Computed values

In the lab, RuO2 (P42/mnm) shows a volume of 10.46 Å³/atom (diffraction). According to HSE12s, RuO2 (P42/mnm, No. 136) has a volume per atom of 10.1 Å³ per atom.
According to DFT (r2SCAN), Al4Zn2PdNiEu2 (Amm2, No. 38) has a volume per atom of 19.0 Å³ per atom.
At the DFT-PBEsol level, Ga3AlAs2N2 (Cmm2) shows a volume per atom of 16.2 Å³ per atom.
According to SOGGA, NaCs3Te (Pm-3m, No. 221) has a volume per atom of 77.4 Å³ per atom.
At the HSE06+D3(BJ) level, VClBr3 (Pmn21, No. 31) (4 GPa) shows a volume per atom of 25.4 Å³ per atom.
According to MACE-MPA-0 (machine-learned potential), Pd5Ti3 (P4/mmm, No. 123) ((001) in-plane biaxial strain of +3%) has a volume per atom of 16.4 Å³ per atom.
At the DFT-PBEsol level, AlGa3N4 (R3m, No. 160) shows a volume per atom of 11.2 Å³ per atom.
Experimentally, unstrained HgSe (F-43m) has a volume of 28.15 Å³/atom (diffraction). According to hybrid DFT (HSE06), zinc-blende HgSe (F-43m) (-3% biaxial strain in the (111) plane) has a volume per atom of 28.6 Å³ per atom.
At the DFT-PBEsol level, Zr2DyN3 (P-3m1, No. 164) shows a volume per atom of 12.4 Å³ per atom.
According to hybrid DFT (HSE06), Li2KAs (R-3m, No. 166) has a volume per atom of 23.6 Å³ per atom.
According to DFT-PBEsol, InGaAl2Sb2As2 (Cm) (+2.4% uniaxial strain along [010]) has a volume per atom of 27.2 Å³ per atom.
At the hybrid DFT (HSE06) level, Ta2Au (Fmmm) shows a volume per atom of 17.6 Å³ per atom.
At the DFT (r2SCAN) level, RuWTiC (P-6m2, No. 187) shows a volume per atom of 12.6 Å³ per atom.
When As4S5 (P21/m) at ambient pressure is measured, the volume is 25.16 Å³/atom (diffraction). According to rVV10, As4S5 (P21/m, No. 11) (4 GPa) has a volume per atom of 22.2 Å³ per atom.
According to mBEEF, CdMgO2 (R-3m, No. 166) ((0001) in-plane biaxial strain of +1%) has a volume per atom of 11.4 Å³ per atom.
At the hybrid DFT (HSE06) level, Sn2VTa (I4mm, No. 107) shows a volume per atom of 20.6 Å³ per atom.
At the PET-OMat-S (machine-learned potential) level, ZnBeS2 (P-4m2, No. 115) ((001) in-plane biaxial strain of +1.5%) shows a volume per atom of 17.5 Å³ per atom.
According to DFT (LDA), AlLu2CaO (P4/mmm, No. 123) has a volume per atom of 18.9 Å³ per atom.
At the PET-OMat-S (machine-learned potential) level, InCoBa2 (R3m, No. 160) shows a volume per atom of 41.2 Å³ per atom.
According to r2SCAN+D3(BJ), Ga5As4Sb (Imm2) has a volume per atom of 23.5 Å³ per atom.
At the DFT (r2SCAN) level, VLa2CdO6 (R-3, No. 148) shows a volume per atom of 13.1 Å³ per atom.
According to r2SCAN+rVV10, BSe (P-3m1, No. 164) has a volume per atom of 16.5 Å³ per atom.
According to MS0, AlGa4P4As (I-4m2, No. 119) has a volume per atom of 20.9 Å³ per atom.
Experimentally, AlLaO3 (R-3c) has a volume of 11.05 Å³/atom (diffraction). According to PBEsol+D3(BJ), rhombohedral perovskite AlLaO3 has a volume per atom of 10.6 Å³ per atom.
At the r2SCAN+D3(BJ) level, GaBr2I (P-1, No. 2) (8 GPa) shows a volume per atom of 26.0 Å³ per atom.
At the TM level, GaAl2InBAs5 (Cm, No. 8) (remark: doubtful: the cell isn't fully relaxed) shows a volume per atom of 21.4 Å³ per atom.
According to DFT (r2SCAN), Ca2CuZnO4 (P4/mmm) has a volume per atom of 14.6 Å³ per atom.
At the MACE-MPA-0 (machine-learned potential) level, AlGaK2O4 (P2/m, No. 10) shows a volume per atom of 12.0 Å³ per atom.
At the DFT-PBEsol level, Zn2SnRb2Te4 (C2/m, No. 12) shows a volume per atom of 33.1 Å³ per atom.
According to rVV10, Pt2TiS2Se4 (Cm, No. 8) has a volume per atom of 21.5 Å³ per atom.
According to DFT (LDA), LiN3 (R-3m, No. 166) has a volume per atom of 10.2 Å³ per atom.
In the lab, GaN (P63mc) at ambient pressure shows a volume of 11.52 Å³/atom (diffraction). According to hybrid DFT (HSE06), zinc-blende GaN (4 GPa) has a volume per atom of 11.1 Å³ per atom.